## trigonal Sc3Ir2Cu (space group P-3m1)
r²SCAN results
volume: 16.7 Å³/atom

## Hg2SnS4 (space group I-42m)
r2SCAN+rVV10 results
volume: 25.9 Å³/atom

## orthorhombic ZnAlAsS (space group I2_12_12_1)
r²SCAN results
volume: 21.3 Å³/atom

## tetragonal Ag2CuSbSe4 (space group I-4)
r2SCAN+rVV10 results
volume: 25.4 Å³/atom

## tetragonal HoCo2Ge2 (space group I4/mmm)
r²SCAN results
volume: 15.6 Å³/atom

## trigonal CaLa2C (space group P-3m1)
r²SCAN results
volume: 31.8 Å³/atom

## trigonal ZrSnSe4 (space group P-3m1)
optB86b-vdW results
volume: 25.8 Å³/atom

## tetragonal Fe5Ga3 (space group I4/mmm)
r²SCAN results
volume: 12.7 Å³/atom

## monoclinic Pr2CuFeO6 (space group P2_1/c)
r2SCAN+U results
volume: 11.7 Å³/atom

## orthorhombic Ga2SiO5 (space group Pnnm)
HSE06 results
volume: 11.7 Å³/atom

## Na5Nd4Ge4O16F (space group I-4)
r2SCAN+rVV10 results
volume: 13.6 Å³/atom

## orthorhombic Hf4CuSi3 (space group Pmm2)
r²SCAN results
volume: 17.0 Å³/atom

## Zr4C2O (space group C2/m)
r²SCAN results
volume: 14.5 Å³/atom

## tetragonal In2SbP (space group P-4m2)
r2SCAN+rVV10 results
volume: 29.8 Å³/atom

## tetragonal Ca2SiB2O7 (space group P-42_1m)
r2SCANh results
volume: 10.0 Å³/atom
experimental value: volume = 10.19 Å³/atom (diffraction)

## Mg2ZnS3 (space group Cc)
r²SCAN results
volume: 21.6 Å³/atom

## cubic Pt3Bi2Se2 (space group I2_13)
r2SCAN+rVV10 results
volume: 22.4 Å³/atom

## orthorhombic Y2NiIn2Sn4 (space group Cmmm)
r²SCAN results
volume: 24.1 Å³/atom

## monoclinic Sc2Rh3Ge5 (space group C2/c)
PBEsol results
volume: 16.6 Å³/atom

## 2H-tungsten diselenide (space group P6_3/mmc)
optB86b-vdW results
volume: 20.6 Å³/atom
experimental value: volume = 20.15 Å³/atom (diffraction)

## hexagonal Sc3SeS2 (space group P6_3/mmc)
r²SCAN results
volume: 18.5 Å³/atom

## ilmenite iron(II) titanate
r²SCAN results
volume: 10.3 Å³/atom
experimental value: volume = 10.53 Å³/atom (diffraction)

## orthorhombic Cs2Ag2ZrSe4 (space group C222)
r2SCAN+rVV10 results
volume: 31.3 Å³/atom

## clinohedrite (CaZnSiO4·H2O)
r²SCAN results
volume: 10.7 Å³/atom
experimental value: volume = 10.56 Å³/atom (diffraction)

## tetragonal Ag2MgSiTe4 (space group I-42m)
r²SCAN results
volume: 31.3 Å³/atom

## FeCoB2 (space group P21/m)
r²SCAN results
volume: 7.8 Å³/atom

## tetragonal MnFe2Co4Ge (space group I4/mmm)
r²SCAN results
volume: 11.5 Å³/atom

## Ruddlesden–Popper Nd2Ti2O5S2
r2SCAN+rVV10 results
volume: 15.6 Å³/atom

## orthorhombic Ca2Al6O11 (space group Pnnm)
PBE0 results
volume: 11.4 Å³/atom

## hexagonal SrAgAs (space group P6_3/mmc)
r²SCAN results
volume: 24.9 Å³/atom
experimental value: volume = 24.55 Å³/atom (diffraction)

## Cd2SeS (space group P3m1)
r2SCAN+rVV10 results
volume: 26.7 Å³/atom

## rhombohedral YCu3Te3 (space group R-3)
r²SCAN results
volume: 23.9 Å³/atom